TM predicts that Al₆PAs₅ (P-4m2) (at a pressure of 1 GPa) has a volume per atom of 21.9 Å³ per atom. revTPSS gives AlLaPtAu (R3m) a volume per atom of 21.3 Å³ per atom. r2SCAN gives CrC2 (P6/mmm) (remark: not the ground state) a volume per atom of 8.0 Å³ per atom. In experiments on ZrAs (P63/mmc) at ambient pressure, the volume is 20.16 Å³/atom (diffraction). optPBE-vdW gives TiP-type ZrAs (at a pressure of 5 GPa) a volume per atom of 20.1 Å³ per atom. HSE06 gives Cr₇Ge (Pm-3) a volume per atom of 11.4 Å³ per atom. Stillinger-Weber (force field) gives Zn₃SSe₂ (I-4m2) ((001) plane strained biaxially by +1.6%) a volume per atom of 22.2 Å³ per atom. HISS predicts that BaSc2O2 (I4/mmm) has a volume per atom of 24.4 Å³ per atom. SCAN gives Ag2BaSrSb2 (P-4m2) a volume per atom of 32.8 Å³ per atom. GFN1-xTB (tight binding) predicts that Si₂CGe (P6₃mc) has a volume per atom of 16.6 Å³ per atom. LDA predicts that MgAu₂SiSSe₃ (Cm) has a volume per atom of 22.2 Å³ per atom. PET-OMat-S (machine-learned potential) gives B5N4P (I-4) a volume per atom of 7.0 Å³ per atom. r2SCAN+rVV10 gives FeCu4S4 (I-42m) (at 4.5 GPa) a volume per atom of 15.7 Å³ per atom. LDA predicts that Sn₃PbSi₂ (Imm2) has a volume per atom of 28.7 Å³ per atom. r2SCAN predicts that La₂AgSi (Fm-3m) has a volume per atom of 26.7 Å³ per atom. optB88-vdW predicts that MoWO4 (P4/mmm) (remark: doubtful: a missing or small moment may come from starting with too little spin, or none) has a volume per atom of 10.0 Å³ per atom. rVV10 gives MoBr₆ (R-3) a volume per atom of 28.8 Å³ per atom. PBEsol predicts that Zn₆GeO₈ (Fm-3m) has a volume per atom of 10.2 Å³ per atom. MACE-MPA-0 (machine-learned potential) gives InGaPBi (Cc) a volume per atom of 29.0 Å³ per atom. SOGGA gives ordered Hg₀.₅Zn₀.₅SnTe₂ (C2/m) a volume per atom of 27.0 Å³ per atom. r2SCAN predicts that InGaAlP3 (Pmm2) has a volume per atom of 22.1 Å³ per atom. PBEsol gives ordered Mg₀.₅Zn₀.₅O (R-3m) (+1.6% [0001] uniaxial strain) a volume per atom of 9.6 Å³ per atom. Measurements on FeAl (Pm-3m) find a volume of 12.32 Å³/atom (diffraction). HSE06 gives B2 FeAl (remark: doubtful: the run may have ended in a false, metastable or unconverged electronic or spin state) a volume per atom of 11.4 Å³ per atom. MACE-MPA-0 (machine-learned potential) gives LaYS₂ (P4/mmm) a volume per atom of 23.5 Å³ per atom. HSE06 predicts that Nb8AsP7 (Cmm2) (at 12 GPa) has a volume per atom of 15.0 Å³ per atom.